Simulation summary

In5Al2P7 (space group R3m) by PET-OMat-S (machine-learned potential) → ΔH_f -0.32 eV atom⁻¹
greenockite (cadmium(II) sulfide), uniaxially strained by +3% along [0001], zero transverse strain by PBEsol+D3(BJ) → calculated direct band gap 0.905 eV; vs experiment: unstrained CdS (P63mc): band gap 2.42 eV (bulk)
tetragonal Ca2Cu (space group I4/mmm) by HISS → calculated E_g 0.00 eV
tetragonal BiOTe (space group I4/mmm), lattice parameters set to BiSeO values by DFT-r2SCAN → density of states N(E) averaged over approximately E_F ± 0.2 eV 0.066 states/eV per atom
tetragonal HgZr5 (space group P4/mmm) by DFT-r2SCAN → volume per atom 22.7 Å^3/atom
Ca2AlVO6 (space group Fm-3m) by N12 → volume per atom 10.1 Å^3/atom
tetragonal Bi2CdSi (space group I-42d), -1% uniaxial deformation along [100] by DFT-r2SCAN → strain energy per atom 0.360 meV per atom, uniaxial stress (tension positive) -0.339 GPa
triclinic Ni5V (space group P-1) by HISS → density of states N(E) averaged over approximately E_F ± 0.4 eV 0.521 states/eV per atom
trigonal C4HfSiW2 (space group P3m1) by DFT-HSE06 → ΔH_f 0.28 eV atom⁻¹
orthorhombic ClLiO2 (space group Cmcm) by r2SCAN+D4 → min. optical phonon freq. at Γ (imag. as negative) 51.48 cm^-1, ⟨ε_∞⟩ 2.611, orientationally averaged refractive index in the long-wavelength limit 1.616
trigonal HfSe3SnTe (space group P3m1) by optB88-vdW → K_0 31 GPa
Cs2SnHgBr6 (space group R-3), +3.6% biaxial strain in the (0001) plane by DFT-HSE06 → length of lattice vector a 8.408 Å, c-axis length 18.92 Å, mass per unit volume 4.579 g/cc, average nearest-neighbor distance 3.077 Å, shortest Cs–neighbor distance in the first coordination shell 3.899 Å, longest Cs–X distance (X = first-shell neighbor) 4.510 Å
monoclinic Ge3SiTiV (space group C2) by HSE12+SOC → calculated E_g 0.00 eV
hexagonal Gd2O3 (space group P-3m1), -3.6% biaxial strain in the (10-10) plane by TASK → magnetic moment per atom 2.80 μB/atom
tetragonal ordered Zr0.5Ti0.5PtSi (space group P-4m2), biaxially strained by -4.5% in the (001) plane by DFT-PBEsol → min. optical phonon freq. at Γ (imag. as negative) 103.6 cm^-1
orthorhombic IrSiY2 (space group Amm2) by DFT-HSE06 (remark: without LO-TO splitting) → highest Γ-point phonon frequency 336 cm^-1
rhombohedral ordered CdS0.25Se0.25Te0.5 (space group R3m), biaxially strained by -1% in the (0001) plane by DFT (LDA) → volume per atom 29.3 Å^3/atom
tetragonal BaGeIr (space group P4/nmm), biaxially strained by +1.5% in the (001) plane by SevenNet-0 (machine-learned potential) → strain energy per atom 1.272 meV per atom, direction-averaged in-plane stress σ_ip (positive for tension) 0.533 GPa
hexagonal NSbV2 (space group P6_3/mmc) by DFT (LDA) → volume per atom 12.7 Å^3/atom
trigonal ordered GaTe0.25S0.75 (space group P3m1) by optB88-vdW → min. optical phonon freq. at Γ (imag. as negative) 13.10 cm^-1
orthorhombic B3P2Sb (space group Imm2), uniaxially strained by +3.6% along [100], zero transverse strain by DFT-HSE06 → calculated direct band gap 1.497 eV
BaCaCdS3 (space group Cmcm) by DFT-r2SCAN → mass per unit volume 4.099 g/cc, average nearest-neighbor distance 2.685 Å, length of lattice vector a 4.216 Å, b 13.94 Å, c-axis length 10.64 Å, average nearest-neighbor distance around Cd (CN = 4) 2.527 Å
InGa2Al2As5 (space group I-4m2), -3% uniaxial strain along [110] by DFT-PBEsol → strain energy per atom 4.429 meV per atom, uniaxial stress (tension positive) -1.917 GPa
delafossite PdCoO2 (space group R-3m), +0.8% biaxial strain in the (10-10) plane by PET-OMat-S (machine-learned potential) (remark: without LO-TO splitting) → highest Γ-point phonon frequency 667 cm^-1; vs experiment: unstrained PdCoO2 (delafossite, R-3m): highest zone-centre phonon 730 cm⁻¹ (single crystal)